Simulation summary

- CsRbHfF6 in P3m1, +3% uniaxial strain along [11-20]: GGA-PBE avg. transverse strain εT -0.871 %
- TlReS4 in I41/amd: PBE0@PBE calculated energy band gap 2.20 eV
- Sb2SeTe2 in R3m, +2% uniaxial strain along [11-20], other dimensions held: PBE+D3(BJ) calculated Eg^dir 0.199 eV; vs experiment: unstrained Sb2SeTe2 (alloy, R-3m): band gap = 0.24 eV (300 K, infrared transmission)
- t-tellurium, +3% shear deformation between [1-100] and [0001]: HSE calculated Eg^dir 0.284 eV; vs experiment: unstrained Te (P3121): band gap = 0.32 eV (298 K)
- monoclinic zirconia, (001)-plane biaxial strain: -2%: GGA-PBEsol maximum first-shell bond length around oxygen 2.259 Å, lattice strain Δd/d0 of the (001) planes 2.164 %
- AlB₃N₃As in Imm2: rev-vdW-DF2 harmonic mean of the directional hole effective masses 0.543 m0
- chalcopyrite silver gallium selenide in I-42d, under uniaxial strain of -1.6% in the [100] direction: PET-OMat-S (machine-learned potential) volume per atom 25.7 A^3/atom; vs experiment: unstrained AgGaSe2 (I-42d): volume = 24.42 Å³/atom (diffraction)
- potassium aluminum tin oxide (KAlSn₂O₆) in P4/mmm: MACE-MPA-0 (machine-learned potential) min. optical phonon freq. at Γ (imag. as negative) -350.8 cm⁻¹
- LaAlPb in I41md: optB88-vdW calculated energy band gap 0.00 eV
- HfTi4C2N3 in Imm2, -2% biaxial strain in the (001) plane: PET-OMat-S (machine-learned potential) strain energy 14.83 meV per atom, average in-plane normal stress (+ tensile, − compressive) -11.82 GPa
- potassium strontium bromide (KSrBr₃) in P4/mbm, cell parameters taken from KSrCl₃: GGA-PBE calculated Eg^dir 4.125 eV
- cesium lutetium sulfide (CsLuS₂) in P6₃/mmc, (0001)-plane biaxial strain: -3%: TPSS calculated Eg^dir 2.687 eV
- intermetallic ScNbFe₄ in P-6m2: GGA-PBE E_form -0.19 eV per atom
- hafnium molybdenum nitride (Hf₃MoN₂) in Imm2: MACE-MPA-0 (machine-learned potential) bulk modulus K 187 GPa
- ZrN in P-6m2: MACE-MPA-0 (machine-learned potential) volume per atom 12.4 A^3/atom; vs experiment: ZrN (Fm-3m): volume = 11.99 Å³/atom (diffraction)
- GeSiO₄ in Cmmm: GGA-PBEsol average electronic part of the relative permittivity 3.994, mean long-wavelength refractive index 1.999
- indium in Fm-3m: GGA-PBEsol volume per atom 25.6 A^3/atom; vs experiment: In (I4/mmm): volume = 26.14 Å³/atom (diffraction)
- Sn₂GeSiO₈ in Pm, (001)-plane biaxial strain: +0.75%: GW (G₀W₀@PBE) calculated energy band gap 3.21 eV
- lanthanum bismuth aluminum oxide (LaBiAl₂O₆) in P4₂/mcm: r²SCAN electron effective mass m* 0.48 m0
- GeSiCSn in R3m, +1.5% shear deformation between [1-100] and [11-20]: GGA-PBEsol mean NN distance 2.091 Å, shortest Si–X distance (X in the first shell) 1.889 Å, maximum first-shell bond length around silicon 1.889 Å
- CsGaS₂-mC16 in C2/c, (001)-plane biaxial strain: +2.4%: PET-OMAD-S (machine-learned potential) strain energy 2.513 meV per atom, average in-plane normal stress (+ tensile, − compressive) 0.522 GPa
- lanthanum lutetium scandium oxide (LaLuSc₂O₆) in R3: GGA-PBEsol density ρ 5.879 g/cm3, mean NN distance 2.126 Å, lattice parameter a 5.737 Å, c-axis lattice parameter 14.85 Å, mean distance between the lutetium site and the 6 closest atoms 2.225 Å
- magnesium silver selenide (Mg₃Ag₂Se₄) in P-43m: LAK calculated Eg^dir 1.621 eV
- manganese cobalt oxide (Mn₂Co₃O₈) in Cmce: r²SCAN magnetic moment per atom 0.54 μB per atom